At the DFT (PBEsol) level, orthorhombic Sc2In3N5 (Imm2) shows a heat of formation of -0.7 eV per atom.
At the r²SCAN+SOC level, tetragonal YAgAu2 (I4/mmm) (remark: doubtful: it includes the strain energy of another functional's geometry) shows a heat of formation of -0.6 eV per atom.
At the PBEsol+D3(BJ) level, Sr2Ca2Zn2BiAs3 (Cm) (remark: doubtful: it includes the strain energy of another functional's geometry) shows a heat of formation of -0.9 eV per atom.
At the DFT (PBEsol) level, A15 V3Pd (Pm-3n) shows a heat of formation of -0.2 eV per atom.
According to r2SCAN meta-GGA, tetragonal Hf3TaC4 (I4/mmm) has a heat of formation of -1.1 eV per atom.
At the AM05 level, monoclinic Sr2Pt2Si3Ge3 (C2) shows a heat of formation of -0.7 eV per atom.
According to PET-MAD-S 1.6 (machine-learned potential), MoRuCu (I4mm) has a heat of formation of 0.2 eV per atom.
According to r2SCAN meta-GGA, cubic Cs3TeO4Cl (P-43m) has a heat of formation of -1.7 eV per atom.
At the LAK level, orthorhombic WTi2VC4 (Pmm2) (remark: doubtful: it includes the strain energy of another functional's geometry) shows a heat of formation of -0.1 eV per atom.
According to PET-MAD-S 1.6 (machine-learned potential), monoclinic Cs3In2I5 (C2/m) has a heat of formation of -1.4 eV per atom.
According to r²SCAN+D3(BJ), monoclinic bismuth selenoiodide (BiSeI) (C2/m) has a heat of formation of -0.6 eV per atom. Experiment gives BiSeI (Pnma) a formation enthalpy of -103 kJ/mol, or -0.355 eV per atom (at 298 K, by electromotive force measurements).
At the r2SCAN meta-GGA level, rhombohedral TlAsS2 (R3m) shows a heat of formation of -0.2 eV per atom.